Computed values

r²SCAN predicts that NbO (space group Pm-3m) has a ΔH_f of -2.22 eV/atom. When NbO (Pm-3m) is measured, the formation enthalpy is -419.7 kJ/mol (298 K, Kubaschewski thermochemical tables).

r2SCAN+rVV10 predicts that X1-La2SiO5 (100) with an orthorhombic ScAlN2 (110) [wurtzite (10-10)] overlayer has a work of separation of 1.43 J/m2, a shortest interatomic distance across the interface of 1.87 Å and an interfacial dipole shift of 0.704 eV.

r2SCAN+rVV10 with HSE06 band edges predicts that Fm-3m VN(100) on P-3m1 SrMg2Sb2(0001) (remark: this method failed a lab check: a barrier's change between two metals on one substrate) has an n-type barrier height of 0.897 eV and a p-type barrier height of 0.398 eV.

r2SCAN+rVV10 predicts that tetragonal Ba2SnO4 (001) with a fluorite-type NiSi2 (110) overlayer has a shortest interatomic distance across the interface of 1.69 Å and an interfacial dipole shift of 2.85 eV.

r2SCAN+rVV10 predicts that monoclinic Ga2O3 (100) with a spinel ZnCr2O4 (100) overlayer has a work of separation of 1.37 J/m2, a shortest interatomic distance across the interface of 1.91 Å and an interfacial dipole shift of -0.404 eV.

r2SCAN+rVV10 gives orthorhombic MgTe2O5 (010) with a cubic TiN (100) overlayer a shortest interatomic distance across the interface of 1.72 Å and an interfacial dipole shift of -1.90 eV.

r2SCAN+rVV10 gives cubic Rb2TeCl6 (100) with a trigonal CdAs2O6 (10-12) overlayer, coincidence cell 2 a work of separation of 0.321 J/m2, a shortest interatomic distance across the interface of 2.45 Å and an interfacial dipole shift of 0.861 eV.

r²SCAN gives ZnGaAlO4 (space group Imma) a ΔH_f of -2.45 eV/atom.